{"compound": "Sc₃InN₄", "space_group": "Pmmm, orthorhombic", "system": "ε_biax = +2.4% in the (010) plane", "method": "SCAN+rVV10", "strain energy [meV/atom]": 14.45, "half-trace of the in-plane stress tensor (compression negative) [GPa]": 8.706}
{"compound": "YLuVAsO8", "space_group": "I-4m2", "method": "r²SCAN", "calculated E_g (direct) [eV]": 3.823}
{"compound": "Nb₃MoRu₂", "space_group": "Cmmm, orthorhombic", "method": "r²SCAN", "heat of formation [eV/atom]": -0.28}
{"compound": "VSeCl", "space_group": "C2/m", "system": "on the lattice of VSCl", "method": "rVV10", "density of electronic states g(E) within roughly 0.2 eV on either side of the Fermi level [states/eV per atom]": 0.564, "spin polarisation near the Fermi level [%]": -18.59, "maximum atom-resolved spin moment [Bohr magnetons]": 0.318}
{"compound": "AlB2-type yttrium diboride", "lab value": "resistivity 39 μΩ cm (298 K)", "method": "PBEsol", "ρ(300 K) [μΩ-cm]": 12.7}
{"compound": "KTlS", "space_group": "P3m1, trigonal", "method": "RPA@r2SCAN", "heat of formation [eV/atom]": -0.87}
{"compound": "GaAl₃N₃P", "space_group": "Cm, monoclinic", "system": "ε_biax = -3% in the (010) plane", "method": "HISS", "calculated E_g (direct) [eV]": 2.182, "strain energy [meV/atom]": 23.45, "half-trace of the in-plane stress tensor (compression negative) [GPa]": -9.943}
{"compound": "Cu2InGaSe2S2", "space_group": "Fmm2", "system": "-2.25% uniaxial strain along [010]", "lab value": "Cu2InGaSe2S2 (alloy, I-42d): band gap 1.56 eV (nanostructure, 295 K, optical absorption)", "method": "HSE06", "calculated energy band gap [eV]": 1.17}
{"compound": "Al₂STeSe", "space_group": "Cc, monoclinic", "method": "SCAN+rVV10", "average volume per atom [Å³/atom]": 26.3}
{"compound": "CaLaIr", "space_group": "P3m1, trigonal", "system": "same cell size and shape as SrLaIr", "method": "PBEsol", "remark": "doubtful", "phonon-limited in-plane resistivity ρ_ab at room temperature [μΩ-cm]": 61.93, "phonon contribution to the c-axis resistivity at room temperature [μΩ-cm]": 59.35, "electron-phonon mass enhancement parameter λ": 0.248, "mean free path of electrons at room temperature [nm]": 7.853}
{"compound": "Ge₅STe₄", "space_group": "R-3m, rhombohedral", "method": "MACE-MPA-0 (machine-learned potential)", "frequency of the lowest Γ-point optical mode (negative values denote imaginary frequencies) [1/cm]": -91.37}
{"compound": "Mo₆B₃C", "space_group": "Amm2, orthorhombic", "system": "ε_biax = -1.5% in the (001) plane", "method": "SevenNet-0 (machine-learned potential)", "frequency of the lowest Γ-point optical mode (negative values denote imaginary frequencies) [1/cm]": -66.52}
{"compound": "CdY₃C", "space_group": "Pm-3m, cubic", "method": "PBEsol", "G_H [GPa]": 39.25, "polycrystalline Young's modulus (Hill) [GPa]": 100.6, "C11 [GPa]": 121.7, "C12 [GPa]": 54.08, "C44 [GPa]": 43.34, "Drude ħω_p (rms average over x, y and z) [eV]": 2.341}
{"compound": "MoCu", "space_group": "Pmma, orthorhombic", "method": "PBEsol", "average volume per atom [Å³/atom]": 13.4}
{"compound": "Sc2GeS", "space_group": "R-3m", "method": "LDA", "remark": "without LO-TO splitting", "ω_max(Γ) [1/cm]": 322}
{"compound": "W₃VCN", "space_group": "Imm2, orthorhombic", "method": "HSE12s", "average volume per atom [Å³/atom]": 11.5}